Simulation summary

orthorhombic CuTe, 2D form, number of layers: 1; optB86b-vdW; work function: 4.70 eV
SiTi (Cmmm), (010)-oriented surface, 4.1 Å thick layer; WC; work function: 3.42 eV
MnP-type PdSi (Pnma), (010)-oriented surface, 6.9 Å thick layer; PBEsol; work function: 4.66 eV
ZrTe2 (P-3m1), sheet, 2 layers; LDA; work function: 5.14 eV
zincblende BP, (110)-oriented surface, 4.8 Å thick layer; r2SCAN; work function: 6.05 eV
Ga<sub>2</sub>Li<sub>3</sub> (R-3m), (0001)-oriented surface, 13.8 Å thick layer; MS2; work function: 4.37 eV
B20 NiSi (P2<sub>1</sub>3), (001)-oriented surface, 4.5 Å thick layer; r2SCAN; work function: 4.80 eV; vs experiment: NiSi (Pnma): work function 4.82 eV
ReSTe (R3m), sheet, 1 layer; r²SCAN+rVV10+SOC (remark: doubtful); work function: 4.82 eV
Zr2CO (R-3m), (10-10) surface, 3.8 Å film; PBE; work function: 3.24 eV
S<sub>5</sub>TaV (Pmm2), 2D form, number of layers: 1; PBE (remark: doubtful); work function: 5.78 eV
TiSe2, Bi substituting for Ti in a sheet, 8.33% Bi; r²SCAN+rVV10; work function: 5.64 eV
Fe3CoPdNi (Amm2), (010) surface, 3.7 Å film; PBE; work function: 4.59 eV
Bi<sub>2</sub>Nb<sub>3</sub>Ti<sub>3</sub> (R32), (10-10)-oriented surface, 8.7 Å thick layer; r2SCAN; work function: 3.71 eV
AlB2-type B<sub>2</sub>Sc, (11-20)-oriented surface, 7.8 Å thick layer; PBEsol; work function: 3.76 eV; vs experiment: work function 5 eV (single crystal, (11-20) face, synchrotron X-ray photoemission)
NiPS3 (C2/m), sheet, 1 layer; LDA (remark: not the ground state); work function: 5.25 eV
TiW (Cmmm), (010) surface, 4.5 Å film; WC; work function: 4.73 eV
NiRu, (110)-oriented slab, thickness ≈ 9 Å, indexed as {100} in the underlying cubic cell; PW91; work function: 4.54 eV
hexagonal close-packed Pd, (10-10)-oriented surface, 19.2 Å thick layer; BLYP (remark: doubtful); work function: 4.93 eV; vs experiment: Pd (fcc, Fm-3m): work function 5.12 eV
3R-S<sub>2</sub>Ta (R3m), 2D form, 2-layer stack; optB88-vdW; work function: 6.24 eV; vs experiment: S2Ta (P63/mmc): work function 5.6 eV
FeSi-type GeRu, (001)-oriented surface, 9.7 Å thick layer; PBE; work function: 4.59 eV
CV<sub>2</sub> (P-3m1), (10-10)-oriented surface, 12.4 Å thick layer; PBE; work function: 3.24 eV
L1₀-ordered AgAu, (110)-oriented surface, 8.2 Å thick layer; PW91; work function: 4.39 eV
PtS2, Al substituting for Pt in a sheet, 14.3% Al; PBEsol; work function: 6.39 eV
rocksalt PSc, (001)-oriented surface, 5.3 Å thick layer; rSCAN; work function: 4.24 eV